Al3LiNi3Sc3Zn2 (Imm2, no. 44) by PBEsol -> longitudinal speed of sound in a polycrystal 5.944 km/s, transverse speed of sound in a polycrystal 3.206 km/s, elastic Debye temperature 438.6 K
AlH6K2Li (Fm-3m, no. 225) by r²SCAN -> longitudinal speed of sound in a polycrystal 6.487 km/s, transverse speed of sound in a polycrystal 4.080 km/s, elastic Debye temperature 589.8 K
LiMgPd6Sr6 (C2/m, no. 12) by PBEsol -> longitudinal speed of sound in a polycrystal 3.633 km/s, transverse speed of sound in a polycrystal 1.933 km/s, elastic Debye temperature 220.2 K
Al3NbPt3Ti (Pmm2, no. 25) by PBEsol -> longitudinal speed of sound in a polycrystal 5.083 km/s, transverse speed of sound in a polycrystal 2.708 km/s, elastic Debye temperature 363.0 K
rock salt potassium iodide by r²SCAN -> longitudinal speed of sound in a polycrystal 2.623 km/s, transverse speed of sound in a polycrystal 1.466 km/s, elastic Debye temperature 137.1 K [expt.: longitudinal speed of sound 2.62 km/s (at 298 K), transverse speed of sound 1.387 km/s (rock salt, single crystal, 298 K, Hill average of single-crystal constants, ultrasonic pulse), Debye temperature 131 K (NaCl structure, 298 K, from elastic constants)]
Th3P4-type zirconium(IV) nitride by PBEsol -> longitudinal speed of sound in a polycrystal 7.731 km/s, transverse speed of sound in a polycrystal 4.419 km/s, elastic Debye temperature 662.4 K
AlGa3Mg2O8 (R-3m, no. 166) by SG4 -> longitudinal speed of sound in a polycrystal 7.754 km/s, transverse speed of sound in a polycrystal 4.128 km/s, elastic Debye temperature 633.3 K
AlCoIr2 (P3m1, no. 156) by PBEsol -> longitudinal speed of sound in a polycrystal 5.425 km/s, transverse speed of sound in a polycrystal 3.025 km/s, elastic Debye temperature 425.4 K
Co4Mo4Rh7Ru (Fmm2, no. 42) by PBEsol -> longitudinal speed of sound in a polycrystal 6.689 km/s, transverse speed of sound in a polycrystal 3.757 km/s, elastic Debye temperature 529.5 K
BiHf2Sb5 (Cm, no. 8) by PBEsol -> longitudinal speed of sound in a polycrystal 3.761 km/s, transverse speed of sound in a polycrystal 2.132 km/s, elastic Debye temperature 242.9 K
L21 Ru2SiTi by r²SCAN -> longitudinal speed of sound in a polycrystal 7.297 km/s, transverse speed of sound in a polycrystal 4.133 km/s, elastic Debye temperature 578.5 K
CoRu3V4 (Im-3m, no. 229) by HSEsol -> longitudinal speed of sound in a polycrystal 6.716 km/s, transverse speed of sound in a polycrystal 3.701 km/s, elastic Debye temperature 525.6 K
ordered Sn2.5Si0.5N4 (R-3m, no. 166) by PET-OMAD-S+D3(BJ) (machine-learned potential) -> longitudinal speed of sound in a polycrystal 6.842 km/s, transverse speed of sound in a polycrystal 3.859 km/s, elastic Debye temperature 556.5 K
Cu2NiRh (I-4m2, no. 119) by PBEsol -> longitudinal speed of sound in a polycrystal 5.509 km/s, transverse speed of sound in a polycrystal 2.718 km/s, elastic Debye temperature 399.6 K
Bi2Ca4O2Sr (Pmm2, no. 25) by PBEsol -> longitudinal speed of sound in a polycrystal 4.250 km/s, transverse speed of sound in a polycrystal 2.459 km/s, elastic Debye temperature 279.5 K
Na3TeF (Pm-3m) by WC -> longitudinal speed of sound in a polycrystal 4.104 km/s, transverse speed of sound in a polycrystal 2.474 km/s, elastic Debye temperature 297.5 K
AlAs2Ga8InP8 (C2, no. 5) by MACE-MPA-0 (machine-learned potential) -> longitudinal speed of sound in a polycrystal 5.683 km/s, transverse speed of sound in a polycrystal 3.151 km/s, elastic Debye temperature 373.1 K
half-Heusler BiLiMg by PBEsol -> longitudinal speed of sound in a polycrystal 3.516 km/s, transverse speed of sound in a polycrystal 2.088 km/s, elastic Debye temperature 233.5 K
RhSn2 (Fm-3m, no. 225) by MACE-MPA-0 (machine-learned potential) -> longitudinal speed of sound in a polycrystal 3.720 km/s, transverse speed of sound in a polycrystal 1.722 km/s, elastic Debye temperature 207.0 K
AlAs4BGa4Sb2 (Cm, no. 8) by SevenNet-0+D3(BJ) (machine-learned potential) -> longitudinal speed of sound in a polycrystal 4.318 km/s, transverse speed of sound in a polycrystal 2.098 km/s, elastic Debye temperature 248.6 K
Rb3TeF (Pm-3m) by r²SCAN -> longitudinal speed of sound in a polycrystal 3.093 km/s, transverse speed of sound in a polycrystal 1.809 km/s, elastic Debye temperature 184.8 K
Mn5BeTe6 (Cm) by PBEsol (remark: not the ground state) -> longitudinal speed of sound in a polycrystal 3.251 km/s, transverse speed of sound in a polycrystal 1.547 km/s, elastic Debye temperature 168.9 K
RuSnTiV (F-43m, no. 216) by MACE-MPA-0 (machine-learned potential) -> longitudinal speed of sound in a polycrystal 5.484 km/s, transverse speed of sound in a polycrystal 2.643 km/s, elastic Debye temperature 351.6 K
MoReSn2W2 (Cmcm, no. 63) by PBEsol -> longitudinal speed of sound in a polycrystal 4.608 km/s, transverse speed of sound in a polycrystal 2.557 km/s, elastic Debye temperature 322.4 K
InGaAl3As5 (Cm) by PBEsol -> longitudinal speed of sound in a polycrystal 5.124 km/s, transverse speed of sound in a polycrystal 2.880 km/s, elastic Debye temperature 331.9 K
CsRbI2Cl12 (R-3m) by PBEsol -> longitudinal speed of sound in a polycrystal 2.081 km/s, transverse speed of sound in a polycrystal 1.097 km/s, elastic Debye temperature 116.3 K
Br3Ca3P (Pm-3m, no. 221) by PET-OMAD-S (machine-learned potential) -> longitudinal speed of sound in a polycrystal 4.790 km/s, transverse speed of sound in a polycrystal 2.835 km/s, elastic Debye temperature 308.4 K
Fr2RbLuF6 (Fm-3m) by PET-MAD-S 1.6 (machine-learned potential) -> longitudinal speed of sound in a polycrystal 2.903 km/s, transverse speed of sound in a polycrystal 1.407 km/s, elastic Debye temperature 166.0 K
Al3As2Sb (Cmcm, no. 63) by PBEsol -> longitudinal speed of sound in a polycrystal 4.929 km/s, transverse speed of sound in a polycrystal 2.491 km/s, elastic Debye temperature 307.6 K
SeTe2Zr3 (Cmcm, no. 63) by PBEsol -> longitudinal speed of sound in a polycrystal 5.113 km/s, transverse speed of sound in a polycrystal 2.962 km/s, elastic Debye temperature 349.6 K
CoPt3Al4 (R3) by PBEsol -> longitudinal speed of sound in a polycrystal 5.056 km/s, transverse speed of sound in a polycrystal 2.505 km/s, elastic Debye temperature 348.6 K
CGa3NP2Si (Pm, no. 6) by PET-OMat-S (machine-learned potential) -> longitudinal speed of sound in a polycrystal 6.892 km/s, transverse speed of sound in a polycrystal 4.021 km/s, elastic Debye temperature 533.7 K